{"formula": "ScGe2", "sg": "P21/m", "xc": "BLYP", "computed electronic band gap [eV]": 0.00, "observed": "ScGe2 (Cmcm): band gap = 0 eV (a metal, no gap)"}
{"formula": "Hf2NbAg", "sg": "P4/mmm", "case": "(110) surface, t_film = 9.5 Å", "xc": "HSE", "computed electronic band gap [eV]": 0.00}
{"formula": "Sr3HfGe2O9", "sg": "P-3m1", "case": "Se substituting for O (next to 1 Ge and 1 Hf), 1 in 27", "xc": "r2SCANh", "computed widest gap in the density of states around EF [eV]": 3.529, "computed gap between the highest occupied and lowest unoccupied levels [eV]": 3.529}
{"formula": "Mg14CuAl", "sg": "P-6m2", "case": "neutral Al-on-Mg antisite defect (Al_Mg) (next to 12 Mg), pure-element reservoirs, 48-atom supercell", "xc": "GGA-PBEsol", "ΔEf [eV]": -0.07}
{"formula": "CaYPt2", "case": "(110) film, about 10 Å thick (on the ordered crystal's own axes)", "xc": "GGA-PBEsol", "work function φ [eV]": 3.27}
{"formula": "CN", "sg": "Pnnm", "case": "As replacing C (As_C), 1 of 16 replaced", "xc": "vdW-DF-C09", "cell spin magnetic moment [μB]": 1, "maximum local spin moment [μB]": 0.275}
{"formula": "Cu2SbTe3", "sg": "Cc", "case": "(010) surface, t_film = 7.3 Å", "xc": "HSE", "remark": "doubtful: it includes the strain energy of another functional's geometry", "E_surf [J m⁻²]": 0.07}
{"formula": "Al4B4N7P", "sg": "Pm", "case": "Si replacing B (Si_B) (site 3 of 4), x_Si = 25%", "xc": "HSE", "electronic density of states near the Fermi level (within about 0.4 eV) [states/eV per atom]": 0.048}
{"formula": "Al8C3N4", "sg": "R-3m", "case": "Li substituting for Al (next to 1 C and 3 N), 1 in 24", "xc": "r2SCAN+rVV10", "remark": "doubtful: it includes the strain energy of another functional's geometry", "ΔE_sub [eV]": 3.19}
{"formula": "ZrTi3N4", "sg": "I4/mmm", "case": "(100) surface, t_film = 8.6 Å", "xc": "HSE", "electronic density of states near the Fermi level (within about 0.2 eV) [states/eV per atom]": 0.363}
{"formula": "Ni3Sn2Sb", "sg": "Cmcm", "case": "(110) surface, 17.7 Å film", "xc": "LDA", "electronic density of states near the Fermi level (within about 0.2 eV) [states/eV per atom]": 0.584}
{"formula": "WPt5Zn4", "sg": "P4/mmm", "case": "(101) surface, 5.5 Å film", "xc": "HSE03", "remark": "doubtful: it includes the strain energy of another functional's geometry", "E_surf [J m⁻²]": 1.68}
{"formula": "PbSnS2", "sg": "R-3m", "xc": "HSE", "computed gap between the highest occupied and lowest unoccupied levels [eV]": 0.153}
{"formula": "Sc2Pd5Al", "sg": "Pbam", "xc": "r²SCAN", "a [Å]": 5.595, "b lattice parameter [Å]": 10.96, "lattice parameter c [Å]": 4.116}
{"formula": "Ca5PdAu4", "sg": "P4/mmm", "xc": "HSE", "remark": "doubtful: it includes the strain energy of another functional's geometry", "formation enthalpy [eV atom⁻¹]": -0.72}
{"formula": "SnS", "sg": "P212121", "case": "(001) surface, t_film = 19.4 Å", "xc": "GGA-PBEsol", "E_surf [J m⁻²]": 0.24}
{"formula": "Ti2CSb", "sg": "R-3m", "xc": "r²SCAN", "electronic density of states near the Fermi level (within about 0.4 eV) [states/eV per atom]": 0.786}
{"formula": "MnBiSe2Br", "case": "slab cut parallel to the (001) plane, approximately 13 Å thick, with Sb on the outermost Bi sites", "xc": "LDA", "computed electronic band gap [eV]": 0.00}
{"formula": "LaNiRhSn2", "sg": "P4/nmm", "case": "neutral Ni vacancy, 30-atom cell", "xc": "GGA-PBEsol", "electronic density of states near the Fermi level (within about 0.4 eV) [states/eV per atom]": 0.588}
{"formula": "Sc3CoIn3Ge2", "sg": "P31m", "case": "Al replacing Ge (Al_Ge), 1 of 6 replaced", "xc": "GGA-PBEsol", "electronic density of states near the Fermi level (within about 0.4 eV) [states/eV per atom]": 0.423}
{"formula": "KBO2", "sg": "R-3c", "case": "neutral O vacancy (6-fold site), 48-atom cell", "xc": "HSEsol", "computed widest gap in the density of states around EF [eV]": 3.439, "computed gap between the highest occupied and lowest unoccupied levels [eV]": 3.439}
{"formula": "Sc2S3", "sg": "Fddd", "case": "Bi replacing S (Bi_S) (site 1 of 2), 1 of 24 replaced", "xc": "MACE-MPA-0 (machine-learned potential)", "ΔE_sub [eV]": 3.41}
{"formula": "CoPt3Ni2Cu2Al8", "sg": "I4mm", "xc": "GAM", "computed electronic band gap [eV]": 0.00}
{"formula": "Sc5GeS5", "sg": "C2/m", "case": "(100) surface, t_film = 11.0 Å", "xc": "r2SCAN+D3(BJ)-ATM", "E_surf [J m⁻²]": 1.74}